{"formula": "NaFeAs (100)", "sg": "P4/nmm", "case": "3.9 Å film", "xc": "DFT-PBE", "WF [eV]": 3.40, "lab value": "NaFeAs (P4/nmm): work function 2.45 eV (on the (001) face, by laser photoemission, on a cleaved crystal)"}
{"formula": "HfZrS4", "case": "neutral S vacancy (next to 2 Hf and 1 Zr) in a sheet, 36-atom cell", "xc": "DFT-PBEsol", "thickness excluding van der Waals radii [Å]": 3.108, "mean outward NN displacement Δr around the defect [Å]": 0.385, "largest host-atom relaxation distance [Å]": 0.386}
{"formula": "YSc2In2N5 (110)", "sg": "I4mm", "case": "4.7 Å film", "xc": "DFT-PBE", "electron affinity (EA) [eV]": 3.52}
{"formula": "Pt3Zn3Ge2", "sg": "Pm", "case": "In substituting for Zn (next to 5 Pt and 1 Zn), 1 in 12", "xc": "DFT-r2SCAN", "density of states N(E) averaged over approximately EF ± 0.4 eV [states/eV per atom]": 0.288}
{"formula": "ThCr2Si2-type LaCo2P2 (101)", "case": "7.1 Å film", "xc": "DFT-PBEsol", "density of states N(E) averaged over approximately EF ± 0.2 eV [states/eV per atom]": 0.611, "largest atomic spin magnetic moment [μB]": 0.000}
{"formula": "ZrWSe2Te2", "sg": "P3m1", "case": "antimony-on-zirconium substitution (Sb_Zr), 1 in 4", "xc": "r²SCAN+rVV10", "remark": "doubtful: it includes the strain energy of another functional's geometry", "substitutional energy [eV]": 3.82}
{"formula": "AlVC2", "sg": "P3m1", "xc": "DFT-PBE", "lattice parameter a [Å]": 3.379, "cell parameter along the c axis [Å]": 9.224, "crystal density [g/cm³]": 3.711, "nearest-neighbor distance averaged over all atoms [Å]": 1.939, "separation of the closest pair of atoms [Å]": 1.843}
{"formula": "ordered Si0.25Ge0.75O2", "sg": "P2", "xc": "DFT-HSE06", "calculated Eg [eV]": 4.65}
{"formula": "InAlP2", "sg": "P-4m2", "xc": "optB86b-vdW", "remark": "doubtful: it includes the strain energy of another functional's geometry", "enthalpy of formation [eV atom⁻¹]": -0.41}
{"formula": "CoNiGeSi (001)", "sg": "P21/m", "case": "11.7 Å film", "xc": "DFT-PBEsol", "surface formation energy [J m⁻²]": 1.92}
{"formula": "ordered MgSn0.25Ge0.25Si0.5O3", "sg": "P1", "xc": "SevenNet-l3i5 (machine-learned potential)", "volume per atom [Å3/atom]": 12.3}
{"formula": "3R delafossite CuYO2 (11-20)", "case": "7.0 Å film", "xc": "r²SCAN+rVV10", "remark": "doubtful: it includes the strain energy of another functional's geometry", "surface formation energy [J m⁻²]": 1.25}
{"formula": "ordered Sn0.375Si0.625", "sg": "R3m", "case": "neutral vacant silicon site (Va_Si) (site 2 of 5), 32-atom cell, Si-rich", "xc": "optB88-vdW", "remark": "doubtful: it includes the strain energy of another functional's geometry", "defect formation energy [eV]": 1.40}
{"formula": "chalcopyrite CuGaSe2", "sg": "I-42d", "xc": "PW91", "remark": "doubtful: it includes the strain energy of another functional's geometry", "enthalpy of formation [eV atom⁻¹]": -0.43, "lab value": "formation enthalpy -316.6 kJ/mol"}
{"formula": "ordered Si0.5Ge0.5", "sg": "P-1", "xc": "DFT-PBEsol", "lattice parameter a [Å]": 3.925, "unit cell dimension b [Å]": 6.806, "cell parameter along the c axis [Å]": 6.806}
{"formula": "In2GaP3", "sg": "P3m1", "case": "Cd substituting for In (site 2 of 2), 1 in 8", "xc": "DFT-r2SCAN", "lattice parameter a [Å]": 4.053, "cell parameter along the c axis [Å]": 10.04, "avg. dopant–NN distance (4 neighbors) [Å]": 2.524, "relative change in mean atomic volume [%]": -0.318}
{"formula": "Pt2Si3", "sg": "P63/mmc", "xc": "PET-MAD-S 1.6 (machine-learned potential)", "enthalpy of formation [eV atom⁻¹]": -0.53}
{"formula": "C15 CaNi2", "case": "neutral vacant nickel site (Va_Ni), 24-atom cell, Ca-rich", "xc": "PET-MAD-S 1.6 (machine-learned potential)", "defect formation energy [eV]": 1.30}
{"formula": "MgZn2Te3", "sg": "P3m1", "case": "neutral O interstitial, 24-atom cell, from the pure elements", "xc": "DFT-PBE", "remark": "doubtful: it includes the strain energy of another functional's geometry", "defect formation energy [eV]": -1.32}
{"formula": "GeSb2Se4", "case": "arsenic-on-selenium substitution (As_Se) (next to 3 Sb) in a sheet, under +2.4% of biaxial strain in its plane, 25% As", "xc": "DFT (LDA)", "remark": "doubtful", "net spin magnetic moment per cell [μB]": 0.005, "largest atomic spin magnetic moment [μB]": 0.001}
{"formula": "hP12-WB2", "sg": "P63/mmc", "case": "oxygen-on-boron substitution (O_B) (site 3 of 3), 1 in 32", "xc": "DFT-PBEsol", "substitutional energy [eV]": 3.94}
{"formula": "Fe3Ni2", "sg": "P4/mmm", "case": "platinum-on-nickel substitution (Pt_Ni) (site 2 of 2), 25% Pt", "xc": "DFT-PBE", "lattice parameter a [Å]": 2.580, "cell parameter along the c axis [Å]": 18.12, "avg. dopant–NN distance (12 neighbors) [Å]": 2.656, "relative change in mean atomic volume [%]": 5.834}
{"formula": "InGa3Te2S2", "sg": "P3m1", "case": "neutral S-on-Te antisite (site 1 of 2), 32-atom cell, from the pure elements", "xc": "MACE-MPA-0 (machine-learned potential)", "remark": "doubtful: it includes the strain energy of another functional's geometry", "defect formation energy [eV]": -0.70}
{"formula": "SnSTe", "sg": "P3m1", "case": "sheet, 5 layers", "xc": "DFT-r2SCAN", "remark": "doubtful", "WF [eV]": 5.71}